Calculated properties

Formula & Space group & Case & Functional & Result & lab value \\
\hline
TiTa$_{2}$Co$_{9}$ & No. 123 & - & EAM (force field) & Hill shear modulus 72.33 GPa; modulus of elasticity (Hill average) 193.2 GPa; C$_{11}$ 253.0 GPa; C$_{12}$ 174.2 GPa; C$_{13}$ 166.5 GPa; C$_{33}$ 247.3 GPa & - \\
InGaP2 & P3m1 & - & PBEsol & Hill shear modulus 39.38 GPa; modulus of elasticity (Hill average) 100.1 GPa; C$_{11}$ 127.1 GPa; C$_{12}$ 48.52 GPa; C$_{13}$ 36.87 GPa & - \\
TiTaMo2 & Fm-3m & - & MACE-MPA-0 (machine-learned potential) & Hill shear modulus 44.02 GPa; modulus of elasticity (Hill average) 122.1 GPa; C$_{11}$ 308.5 GPa; C$_{12}$ 115.3 GPa; C$_{44}$ 24.37 GPa; isotropic Poisson ratio (VRH) 0.387 & - \\
ZnLa$_{2}$O$_{4}$ & No. 139 & - & MACE-MPA-0+D3(BJ) (machine-learned potential) & Hill shear modulus 60.16 GPa; modulus of elasticity (Hill average) 158.6 GPa; C$_{11}$ 237.4 GPa; C$_{12}$ 73.20 GPa; C$_{13}$ 106.7 GPa; C$_{33}$ 267.1 GPa & - \\
hcp Zr & - & - & MEAM (force field) & Hill shear modulus 38.76 GPa; modulus of elasticity (Hill average) 102.6 GPa; ΔE relative to P6/mmm -175.7 meV atom⁻¹; isotropic Poisson ratio (VRH) 0.324; longitudinal wave velocity of the polycrystalline aggregate 4.768 km/s; polycrystalline shear wave velocity 2.434 km/s & shear modulus = 35 GPa (hcp), Young's modulus = 94 GPa (293 K, annealed), Poisson's ratio = 0.35 (α), longitudinal speed of sound = 4650 m/s, or 4.65 km/s (hexagonal, 298 K), transverse speed of sound = 2.261 km/s \\
Ga$_{3}$PAs$_{2}$ & No. 156 & - & PBE & Hill shear modulus 43.86 GPa; modulus of elasticity (Hill average) 107.5 GPa; C$_{11}$ 130.9 GPa; C$_{12}$ 36.51 GPa; C$_{13}$ 28.40 GPa & - \\
Ti$_{2}$Nb$_{2}$MoC$_{5}$ & No. 166 & - & MACE-MPA-0 (machine-learned potential) & Hill shear modulus 178.0 GPa; modulus of elasticity (Hill average) 446.4 GPa; C$_{11}$ 521.8 GPa; C$_{12}$ 166.6 GPa; C$_{13}$ 213.4 GPa; C$_{33}$ 490.6 GPa & - \\
ordered ZnS$_{0.5}$Se$_{0.5}$ & No. 156 & - & PBEsol & Hill shear modulus 31.29 GPa; modulus of elasticity (Hill average) 81.93 GPa; C$_{11}$ 116.1 GPa; C$_{12}$ 54.62 GPa; C$_{13}$ 42.52 GPa & - \\
WSe$_{3}$ & No. 221 & - & PET-MAD-S 1.6 (machine-learned potential) & Hill shear modulus 22.73 GPa; modulus of elasticity (Hill average) 62.26 GPa; C$_{11}$ 176.4 GPa; C$_{12}$ 31.25 GPa; C$_{44}$ 7.61 GPa & - \\
TiPtS$_{2}$Se$_{2}$ & No. 10 & - & PBE+D3(BJ) & Hill shear modulus 23.79 GPa; modulus of elasticity (Hill average) 59.96 GPa; isotropic Poisson ratio (VRH) 0.260 & - \\
AuCuAs & No. 129 & - & PET-OMat-S (machine-learned potential) & Hill shear modulus 10.82 GPa; modulus of elasticity (Hill average) 31.33 GPa; C$_{11}$ 109.9 GPa; C$_{12}$ 83.83 GPa; C$_{13}$ 96.49 GPa; C$_{33}$ 169.6 GPa & - \\
rock-salt HfN & No. 225 & cell parameters taken from ScN & PET-MAD-S 1.6 (machine-learned potential) & Hill shear modulus 139.3 GPa; modulus of elasticity (Hill average) 357.1 GPa; C$_{11}$ 626.7 GPa; C$_{12}$ 95.26 GPa; C$_{44}$ 87.66 GPa; isotropic Poisson ratio (VRH) 0.281 & unstrained HfN (Fm-3m): shear modulus = 141 GPa (isotropic average), Young's modulus = 420 GPa (ceramic, 298 K, 5% porosity), C44 = 150 GPa (295 K, neutron scattering); unstrained HfN (cubic, Fm-3m): Poisson's ratio = 0.25; unstrained HfN (rock salt, Fm-3m): C11 = 679 GPa, C12 = 119 GPa \\